crystal & space group & system & theory & remark & result & measured \\
\hline
NbSnS$_{2}$ (niobium tin sulfide) & P6$_{3}$/mmc & Mn substituting for Sn, substituted fraction x = 1/8 & r²SCAN & - & substitution energy -0.05 eV & - \\
ScBiSb$_{2}$Se$_{3}$Te$_{3}$ & Pm & two-dimensional structure, 1L nanosheet & HSE & - & calculated band gap 1.25 eV & - \\
zincite (zinc(II) oxide) & - & (10-10) face, film thickness 8.4 Å & GGA-PBE & - & ionization energy 5.71 eV & ionisation energy 7.82 eV ((10-10) face) \\
ordered Si$_{1.5}$Ge$_{0.5}$C & Pm & Sn substituting for Ge (site 1 of 2), substituted fraction x = 1/4 & GGA-PBE & - & density of states within about 0.4 eV of the Fermi level 0.175 states/eV per atom & - \\
Bi$_{2}$Sb$_{2}$Se$_{2}$STe$_{3}$ & - & two-dimensional structure & r²SCAN & doubtful & electron affinity 4.56 eV & - \\
Ge$_{5}$SiAsP$_{5}$ & Cm & two-dimensional structure, 2L & HSE06@PBE & - & calculated smallest direct gap 1.566 eV & - \\
BiSb$_{3}$Se$_{3}$Te$_{3}$ & - & neutral Se-on-Te antisite (site 3 of 3) in a sheet, 20 atoms per supercell & GGA-PBEsol & - & calculated widest gap near the Fermi level 0.454 eV; calculated gap between filled and empty levels 0.454 eV & - \\
HfZrCl8 & P2 & - & DFT-LDA & - & shear modulus (Hill average) 12.32 GPa; Young's modulus (Hill average) 32.04 GPa; highest zone-centre vibration of the computed cell 412.0 cm⁻¹; Poisson's ratio (Hill average) 0.300 & - \\
ordered ZnSe$_{0.5}$Te$_{0.5}$ & P2 & I substituting for Te (site 1 of 2), substituted fraction x = 1/6 & GGA-PBE & doubtful: it includes the strain energy of another functional's geometry & substitution energy 0.66 eV & - \\
Ti$_{2}$NbN$_{3}$ (titanium niobium nitride) & Immm & - & RPBE & doubtful: it includes the strain energy of another functional's geometry & formation energy -1.25 eV/atom & - \\
YSc$_{3}$O$_{6}$ (yttrium scandium oxide) & R3 & neutral missing Sc atom (site 3 of 3), 40 atoms per supercell & GGA-PBE & - & mean outward shift of the defect site's first shell of neighbours 0.239 Å; largest shift of a host atom 0.378 Å & - \\
intermetallic AuCu$_{2}$Al & Pmmm & (110) face, film thickness 8.8 Å & revPBE & doubtful: it includes the strain energy of another functional's geometry & surface energy 0.67 J/m2 & - \\